Computed values

Compound & Space group & System & Functional & Remark & Result & measured \\
\hline
Sc₂Se₂Te & I4̄m2, No. 119 & - & SevenNet-0 (machine-learned potential) & - & volume 29 Å³ per atom & - \\
ordered Ga₀.₅Al₀.₅N & P3m1, No. 156 & under biaxial strain of +1% in the (0001) plane & HSE06@PBE & - & theoretical smallest direct gap 3.888 eV & - \\
cubic diamond (C) & - & - & MS2 & - & volume 6 Å³ per atom & volume 5.67 Å³/atom (303 K, diffraction) \\
GaAl₂P₃ & P3m1, No. 156 & fixed GaAl₂As₃ cell & GW (G0W0@PBE) & - & theoretical smallest direct gap 2.174 eV & - \\
FePdNi₂ & R3m, No. 160 & - & MACE-MPA-0 (machine-learned potential) & without LO-TO splitting & highest zone-center phonon 276 cm⁻¹ & - \\
KAlTi2O6 & Amm2 & - & DFT-PBEsol & - & volume 16 Å³ per atom & - \\
Cs2LiInBr6 & P4/mmm & P4/mmm order with 33% unlike pairs & DFT-PBEsol & - & energy relative to the Fm-3m order 54.25 meV/atom & - \\
ordered Mg₀.₇₅Hg₀.₂₅S₀.₂₅Te₀.₇₅ & Pmm2, No. 25 & -0.5% strain applied along the [100] axis & vdW-DF2 & - & hole mass (harmonic mean over directions) 0.339 m_e & - \\
Ti3P-type Ta₃Si & - & +0.8% strain applied along the [001] axis & DFT-PBEsol & - & volume 17 Å³ per atom & - \\
Sr₂TiRuO₆ & I4/m, No. 87 & - & DFT-PBE & - & density 5.673 g/cm³; mean distance to the nearest neighbour 2.111 Å; lattice constant a 5.573 Å; lattice constant c 7.921 Å; mean distance from the Ru site to its 6 nearest neighbours 1.990 Å & - \\
Sc₃P₂ & P4/m, No. 83 & (001) plane strained biaxially by -1.5%, remaining dimensions unchanged & SevenNet-l3i5 (machine-learned potential) & - & energy relative to the unstrained cell 6.422 meV/atom; mean in-plane stress, positive in tension -3.721 GPa & - \\
Sn₂CGe & P4̄m2, No. 115 & - & rev-vdW-DF2 & - & lowest optical phonon at the zone centre (negative if imaginary) 64.68 cm⁻¹ & - \\
Ti3Pt & Pm-3n & +3% uniaxial strain along [111], other dimensions held & rev-vdW-DF2 & - & density of states within about 0.2 eV of the Fermi level 1.259 states/eV per atom & - \\
cubic Li₃Bi & Fm3̄m, No. 225 & - & LDA (VWN) & - & hole mass (harmonic mean over directions) 0.218 m_e & - \\
ordered SnS₁.₇₅Se₀.₂₅ & R3m, No. 160 & +2% strain applied along the [0001] axis & PET-OMAD-S+D3(BJ) (machine-learned potential) & - & volume 22 Å³ per atom & - \\
TiNiGe₂Si₂ & C2, No. 5 & P = 20 GPa & DFT-PBEsol & - & longest distance from Ti to its first shell of neighbours 2.639 Å; change in volume -11.32 % & - \\
HgZnSiSe₂S₂ & P4̄, No. 81 & under biaxial strain of -1.5% in the (110) plane & MACE-MPA-0 (machine-learned potential) & - & volume 24 Å³ per atom & - \\
ZrSi₄C₂Ge₃ & R3m, No. 160 & - & rev-vdW-DF2 & - & density of states within about 0.2 eV of the Fermi level 0.414 states/eV per atom & - \\
TiTaNbC₃ & P3̄m1, No. 164 & ordered P3̄m1 structure with 0% unlike-atom pairs & PET-OMat-S (machine-learned potential) & - & energy relative to the P3m1 order 2.894 meV/atom & - \\
RbGaO₂ & Fd3̄m, No. 227 & under biaxial strain of -2% in the (001) plane & DFT-PBEsol & - & electron effective mass 0.31 electron masses & - \\
ordered MoSe₁.₅Te₀.₅ & P3m1, No. 156 & -1.5% strain applied along the [112̄0] axis & DFT (LDA) & - & volume 20 Å³ per atom & - \\
InGaS3 & Cm & +1.5% biaxial strain in the (010) plane, other dimensions held & DFT (LDA) & - & hole mass (harmonic mean over directions) 0.977 m_e; energy relative to the unstrained cell 4.095 meV/atom; mean in-plane stress, positive in tension 2.225 GPa & - \\
ordered CdSe₀.₅Te₀.₅ & R3m, No. 160 & under biaxial strain of -3% in the (0001) plane & r2SCAN+D4 & - & theoretical smallest direct gap 0.539 eV & - \\
spinel CdAl₂S₄ & - & - & DFT-PBE & - & theoretical smallest direct gap 2.618 eV & CdAl2S4 (tetragonal, I-4): band gap 4.2 eV (approximate) \\